Simulation summary

Formula	Space group	Case	experiment	Method	Remark	Result
Zr3Ti6CN2	C2/m	+0.8% biaxial strain in the (001) plane	-	DFT (PBEsol)	-	density of electronic states g(E) within roughly 0.4 eV on either side of the Fermi level 0.724 states/eV per atom; energy difference ΔE with respect to the unstrained lattice 1.641 meV per atom; mean in-plane normal stress in the tension-positive convention 2.171 GPa
Ti2RhN	R-3m, no. 166	-	-	HSE06 hybrid DFT	-	calculated bandgap 0.00 eV
Hf2RhAu3	P4mm, no. 99	+1% axial strain along [110] at fixed cross-section	-	DFT (PBEsol)	-	lowest optical-branch frequency at the BZ center (negative for an imaginary mode) 67.19 1/cm
baddeleyite (zirconia)	-	at 10 gigapascals	ZrO2 (P21/c) at ambient pressure: volume 11.73 Å³/atom (298 K, diffraction)	PET-OMAD-S (machine-learned potential)	-	cell volume per atom 10.8 A^3/atom
Nb5Mo3	Pmm2	-	-	DFT (PBEsol)	-	ρ(300 K) 6.4 uOhm cm
Cs2HfSe3	Cmcm, no. 63	-	-	HSE06 hybrid DFT	-	cell volume per atom 38.0 A^3/atom
CaRuCu2	R3m, no. 160	-	-	r2SCAN+rVV10	-	ΔEf 0.21 eV per atom
TaMoRu3Pt3	P-6m2	-	-	DFT (PBEsol)	-	cell volume per atom 14.5 A^3/atom
Cu2Ag	Cmcm, no. 63	-	-	vdW-DF3-opt1	-	density of electronic states g(E) within roughly 0.2 eV on either side of the Fermi level 0.320 states/eV per atom
ordered In0.75Al0.25Sb	Pmm2, no. 25	-	-	MACE-MPA-0 (machine-learned potential)	-	cell volume per atom 34.4 A^3/atom
GeSc2Se4	R3m, no. 160	-	-	HISS+SOC	-	calculated bandgap 0.56 eV
Mo4Pt3Ag	Cmm2	-	-	r2SCAN+rVV10	-	density of electronic states g(E) within roughly 0.2 eV on either side of the Fermi level 0.646 states/eV per atom
Ta3Pd2	I4/mmm, no. 139	-2% (001) biaxial strain	-	r2SCAN+SOC	-	cell volume per atom 16.5 A^3/atom
Hf2TiTe6	P-3m1, no. 164	-	-	HSE06+D3(BJ)	without LO-TO splitting	highest phonon wavenumber at q = 0 (without LO–TO splitting) 290 1/cm
ordered CdS0.25Se0.75	R3m, no. 160	-	-	HSE06 hybrid DFT	-	cell volume per atom 28.1 A^3/atom
ordered TaGe0.25Sn0.75	P-43m, no. 215	-	-	DFT (PBEsol)	without LO-TO splitting	highest phonon wavenumber at q = 0 (without LO–TO splitting) 245 1/cm
Al3B2P3As2	R3m	-0.75% biaxial strain in the (0001) plane	-	HSE06 hybrid DFT	-	cell volume per atom 17.5 A^3/atom
yttrium monochloride (YCl)	R-3m, no. 166	-	-	HSE03	doubtful: a missing or small moment may come from starting with too little spin, or none	lowest optical-branch frequency at the BZ center (negative for an imaginary mode) -96.93 1/cm
CaInGeH	P3m1, no. 156	-	-	DFT (PBEsol)	-	calculated bandgap 0.36 eV
L21 TiCu2Al	-	-3% [110] uniaxial strain	unstrained TiCu2Al (Fm-3m): volume 13.66 Å³/atom (diffraction)	EAM (force field)	-	cell volume per atom 14.7 A^3/atom
TaZr2Mo5	I4/mmm	-	-	HISS	-	calculated bandgap 0.00 eV
4H-tin disulfide	-	-	-	DFT-LDA	-	cell volume per atom 21.9 A^3/atom
Pt4Ni3PdSi4	I-42m, no. 121	-	-	r2SCAN meta-GGA	-	density of electronic states g(E) within roughly 0.4 eV on either side of the Fermi level 0.160 states/eV per atom; highest Gamma-point phonon wavenumber of the calculated cell 457.7 1/cm; mixing energy relative to PtNiSi and PtPdSi in the P4/nmm structure 13.94 meV per atom
white tin (tin)	-	-0.5% [001] uniaxial strain	-	DFT (PBEsol)	-	lowest optical-branch frequency at the BZ center (negative for an imaginary mode) 42.00 1/cm
LaAlCl6	Fm-3m, no. 225	-	-	HSE06 hybrid DFT	-	volumetric mass density 2.378 g cm⁻³; average nearest-neighbour interatomic distance 2.379 Å; a 10.19 Å; average distance from the Cl site to the atoms in its nearest-neighbour shell 2.323 Å
ordered MgAu2Se1.5S2.5	P1, no. 1	-	-	HSE06 hybrid DFT	-	volumetric mass density 7.165 g cm⁻³; average nearest-neighbour interatomic distance 2.411 Å; a 6.820 Å; lattice parameter b 6.832 Å; c 7.730 Å; avg. distance from Se to its 2 NNs 2.472 Å
RuPSe	P21/c	-	-	PBEsol+DMFT	-	largest long-lived d-shell local moment in the paramagnetic state 0.000 μ_B; maximum instantaneous local moment of a d shell 1.426 μ_B
AlPOSe3	P1, no. 1	-	-	HSE06 hybrid DFT	doubtful	electron effective mass 0.79 m0
Sn4RuP4	P1, no. 1	-	-	SG4	-	ΔEf -0.19 eV per atom
TiNbMo3	R3m, no. 160	-	-	rev-vdW-DF2	-	density of electronic states g(E) within roughly 0.2 eV on either side of the Fermi level 0.669 states/eV per atom
ordered Mg0.5Zn0.5BeS2	P-42m, no. 111	-1% (001) biaxial strain	-	G0W0+BSE	-	refractive index n at 589 nm with electron-hole interaction 2.344
platinum digermanide (PtGe2)	Fm-3m, no. 225	-	-	HSE06 hybrid DFT	without LO-TO splitting	highest phonon wavenumber at q = 0 (without LO–TO splitting) 176 1/cm